Formula	Space group	System	Functional	Remark	Result	lab value
GaAlPSb	R3m, No. 160	-	DFT (PBE)	-	calculated lowest direct bandgap 0.438 eV	-
AgAl	P-6m2, No. 187	-	DFT (PBEsol)	-	unit-cell edge length a 2.940 Å; cell length c 4.336 Å; ρ_calc 6.901 g/cm3; mean distance to the closest neighbouring atom 2.753 Å; minimum interatomic distance 2.753 Å	-
BiSbSeTe2	R3m, No. 160	sheet, 3-layer stack	DFT-LDA	doubtful	electron affinity 4.95 eV	-
Sc3Ga2AlN6	Cm	neutral Sc vacancy (site 1 of 3), 36-atom cell	r2SCAN meta-GGA	-	net spin magnetisation per cell 3 μ_B; maximum site-projected spin moment 0.633 μ_B	-
Sb2STe2	-	neutral Sb vacancy (3-fold site) in a sheet, 35-atom cell	DFT (PBEsol)	doubtful	work function φ 5.79 eV	-
WP	P63mc	-	WC	-	density of states within about 0.4 eV of the Fermi energy 0.704 states/eV per atom	-
K10Au2As3P	P3m1, No. 156	-	revPBE	-	mean atomic volume 36.7 A^3/atom	-
Si3Ge2Sn	Imm2, No. 44	-	HSE06@PBE	-	calculated energy band gap 0.86 eV	-
Cu2Au7Zn3	P-62m, No. 189	-	PET-OMAD-S (machine-learned potential)	-	Hill-averaged shear modulus GH 25.67 GPa; E_VRH 72.61 GPa; maximum zone-centre phonon frequency ω_max of the modelled cell 197.3 1/cm; Cu3Zn–Au3Zn mixing energy (P-6m2 endmembers as reference) 8.248 meV/atom; Poisson's ratio from the Hill-averaged bulk and shear moduli 0.414; longitudinal sound speed in the polycrystalline material 3.397 km/s	-
NiCuSe2S2 (110) surface	P2/m, No. 10	slab thickness = 8.7 Å	DFT (PBEsol)	-	density of states within about 0.2 eV of the Fermi energy 0.585 states/eV per atom	-
NaSbTe2	P3m1, No. 156	-	optB86b-vdW	-	calculated lowest direct bandgap 0.442 eV	NaSbTe2 (alloy, Fm-3m): band gap 0.47 eV
Ag4TiS4 (100) surface	I-42m, No. 121	slab thickness = 8.8 Å	DFT (PBEsol)	-	calculated energy band gap 0.54 eV	-
FeNi2 (001) surface	I4/mmm, No. 139	slab thickness = 15.9 Å	DFT (PBE)	-	total magnetic moment per atom 1.31 μB/atom	-
ordered Hf0.5Zr0.5Br4	P2, No. 3	-	SCAN	doubtful: it includes the strain energy of another functional's geometry	enthalpy of formation -1.73 eV per atom	-
LaCoSi (100) surface	P4/nmm, No. 129	slab thickness = 10.0 Å	r2SCAN meta-GGA	-	density of states within about 0.2 eV of the Fermi energy 0.459 states/eV per atom	-
Pb2LaNbS2O4	Pmm2, No. 25	-	MACE-MPA-0 (machine-learned potential)	-	enthalpy of formation -1.73 eV per atom	-